PBE run on CoNiSi4 [#123], nickel-site silver, substituted fraction x = 1/4 finished: DOS within ~0.4 eV of E_F = 0.206 states/eV per atom
r²SCAN run on WMo2(100) surface [#69], d_slab = 4.7 Å (remark: doubtful: it includes the strain energy of another functional's geometry) finished: E_surf = 3.9 J/m^2
PBE run on TiMoP2(010) surface [#44], d_slab = 9.9 Å finished: work function φ = 4.6 eV
PBEsol run on orthorhombic PtSi [Pnma], (010) surface, 3.6 Å film (remark: doubtful) finished: DOS within ~0.2 eV of E_F = 0.617 states/eV per atom
PBEsol run on YTaO4 (yttrium tantalate) [#4] finished: cell volume per atom = 12 A^3/atom [experimental value: YTaO4 (P2/c): volume = 12.25 Å³/atom (diffraction)]
revPBE+D3(BJ) run on ordered SnS1.5Se0.5 [#156], selenium-site antimony, substituted fraction x = 1/4 finished: energy of substitution = 1.6 eV
r²SCAN run on Ge3Si13 [Pm] finished: computed largest E_g near the Fermi energy = 0.774 eV, computed electronic gap between occupied and empty levels = 0.774 eV
LDA run on ordered Mg0.5Cd0.5S(11-20) surface [#156], d_slab = 8.1 Å finished: avg. NN distance r_NN = 2.394 Å, slab thickness between the outermost nuclei = 6.497 Å, minimum nearest-neighbour distance = 2.350 Å
LDA run on PbGeO3 (lead metagermanate) [#12], (001) slab, d_slab = 20.1 Å finished: ionisation energy = 5.6 eV
PBE run on Ti2ZnSi [#47] (remark: doubtful: it includes the strain energy of another functional's geometry) finished: E_form = -0.4 eV/atom
LDA run on zincblende indium antimonide(110) surface [#216], d_slab = 4.6 Å finished: ionisation energy = 5.0 eV [experimental value: ionisation energy = 4.77 eV (single crystal, (110) face, 300 K, p-type, 5e14 cm-3, photoelectric emission)]
PBEsol run on AlVC2(10-10) surface [#186], d_slab = 5.7 Å finished: electron affinity = 4.8 eV
BLYP run on LiCd(001) surface [#227], d_slab = 11.3 Å finished: DOS within ~0.2 eV of E_F = 0.334 states/eV per atom
PBEsol run on cesium silver indium chloride double perovskite, neutral cesium monovacancy, supercell size: 30 atoms, reference: pure elements finished: ΔE_f = 4.8 eV
r²SCAN run on Y2Ga2AlInN6 [P1], neutral N vacancy (site 4 of 6), 36-atom cell finished: M_tot per cell = 1 μB, highest spin magnetic moment among all atomic sites = 0.084 μB
PET-OMat-S (machine-learned potential) run on Cr3Si-type Mo3Pt finished: polycrystalline longitudinal sound velocity = 5.215 km s⁻¹, speed of sound (shear waves, polycrystal) = 2.432 km s⁻¹, elastic Debye temperature θ_D = 325.9 K
LDA run on MgCdZn4O6 [#156], oxygen-site nitrogen (site 3 of 6), substituted fraction x = 1/18 finished: energy of substitution = 4.9 eV
PET-MAD-S 1.6 (machine-learned potential) run on TiAl (titanium aluminide) [#12], (001) slab, d_slab = 8.6 Å finished: E_surf = 2.4 J/m^2
PBEsol run on B1 barium sulfide(110) surface, d_slab = 9.1 Å finished: ionisation energy = 3.9 eV [experimental value: BaS (cubic, Fm-3m): ionisation energy = 4.9 eV (298 K, photoelectric threshold)]
LDA run on PdAuSn8(010) surface [#21], d_slab = 17.4 Å (remark: doubtful) finished: DOS within ~0.2 eV of E_F = 0.454 states/eV per atom
PBEsol run on Mo2ReS5Se, two-dimensional (2D) nanosheet finished: a = 3.141 Å, lattice constant b = 16.65 Å, avg. NN distance r_NN = 2.382 Å, z_max − z_min of the atomic positions = 3.235 Å, Mo–neighbour distance averaged over the 6 closest atoms = 2.407 Å
PBEsol run on ordered Hf0.5Ti0.5Si2(010) surface [#38], d_slab = 7.2 Å finished: work function φ = 4.6 eV
PBE run on WGeSi [Cmcm] finished: E_form = -0.1 eV/atom
LDA run on VO2 (vanadium dioxide), thin (001)-oriented layer, ~7 Å thick, outermost V replaced by Mn finished: work function φ = 5.1 eV
rSCAN run on WMoN(100) surface [#119], d_slab = 4.2 Å finished: DOS within ~0.2 eV of E_F = 0.806 states/eV per atom
PBE+D3(BJ) run on ordered W0.75Mo0.25O2 [#44] finished: theoretical density = 9.305 g/cm^3, avg. NN distance r_NN = 2.037 Å, a = 2.821 Å, lattice constant b = 20.07 Å, cell parameter along the c axis = 4.887 Å, O–neighbour distance averaged over the 3 closest atoms = 2.042 Å
PBE+D3(BJ) run on Ga2Al3Sb5 [Cm], neutral Al vacancy (site 2 of 3), 30-atom cell, from the pure elements (remark: doubtful: it includes the strain energy of another functional's geometry) finished: ΔE_f = 2.4 eV
PBE0@PBE run on ordered Bi2S1.5Se1.5 [#6] finished: computed band gap E_g = 2.3 eV
LDA run on Ti3Ag(0001) surface [#194], d_slab = 4.8 Å (remark: doubtful: it includes the strain energy of another functional's geometry) finished: E_surf = 1.9 J/m^2
WC run on In2AlAs3 [#119], neutral indium monovacancy, cell size N_atoms = 30 finished: computed largest E_g near the Fermi energy = 0.420 eV, computed electronic gap between occupied and empty levels = 0.000 eV
LDA run on zincblende cadmium selenide (remark: doubtful: it includes the strain energy of another functional's geometry) finished: E_form = -0.5 eV/atom [experimental value: CdSe (α, P63mc): formation enthalpy = -136.6 kJ/mol (298.15 K, emf)]
SCAN run on ZrSeTe [#156], neutral selenium monovacancy, supercell size: 27 atoms, reference: pure elements (remark: doubtful: it includes the strain energy of another functional's geometry) finished: ΔE_f = 3.5 eV